PBEsol gives RuCo4In2Ga (I4mm) a cell volume per atom of 13.2 Å³/atom.
PBEsol gives orthorhombic W₂Cu₃Pt₉Ni₂ (Fmm2, #42) a cell volume per atom of 13.9 Å³/atom.
PBEsol predicts that NiAu4 (I4/m) has a cell volume per atom of 15.7 Å³/atom.
PBEsol gives tetragonal YB₄ (P4/mbm, #127) a cell volume per atom of 10.0 Å³/atom. As measured, it has a volume of 10.16 Å³/atom (diffraction).
PET-OMat-S+D3(BJ) (machine-learned potential) predicts that orthorhombic CdTe (Pbca, #61) (remark: doubtful: it relaxed to a cell whose proportions differ from the given one's by over 8%) has a cell volume per atom of 33.9 Å³/atom. Experiment gives CdTe (F-43m) a volume of 34.01 Å³/atom (diffraction).
r2SCAN predicts that orthorhombic ordered Hf₀.₅Ti₀.₅VGe (Cmcm, #63) has a cell volume per atom of 15.7 Å³/atom.
PBEsol predicts that YZnSn2 (P4/nmm) has a cell volume per atom of 22.4 Å³/atom.
PET-OMat-S (machine-learned potential) gives orthorhombic HPN₂ (P2₁2₁2₁, #19) a cell volume per atom of 10.0 Å³/atom.
SevenNet-0 (machine-learned potential) gives rhombohedral KOsF₆ (R3̄m, #166) a cell volume per atom of 16.3 Å³/atom. In experiments on KOsF6 (R-3), the volume is 15.14 Å³/atom (diffraction).
r2SCAN predicts that monoclinic BaPbIn₄O₈ (P2/m, #10) has a cell volume per atom of 16.6 Å³/atom.
PBEsol predicts that monoclinic LaTaO₄ has a cell volume per atom of 13.5 Å³/atom. Measurements on it find a volume of 13.63 Å³/atom (diffraction).
HSE06 gives orthorhombic Mo₂WNi₃P₃ (Amm2, #38) a cell volume per atom of 12.0 Å³/atom.